Computed values

hexagonal Pu2Co (space group P-62m) was studied in PBEsol, where its average volume per atom equals 19.3 Å^3/atom.
Ag2Te2Se (space group C2/m) was studied in AM05, where its calculated band gap equals 0.00 eV.
As measured, C2H2N6O4 (P21/c) at ambient pressure has a volume of 11.47 Å³/atom (293 K, diffraction). monoclinic C2H2N6O4 (space group P2_1/c) (under 4.5 GPa) was studied in r2SCAN+D3(BJ), where its average volume per atom equals 9.2 Å^3/atom.
GaAl3As2P2 (space group Pm) (-4.5% uniaxial strain along [010], other dimensions held) was studied in r2SCAN, where its mean distance to the closest neighbouring atom equals 2.353 Å, its minimum first-shell coordination distance d_min of Al equals 2.335 Å and its longest Al bond length in the first coordination shell equals 2.429 Å.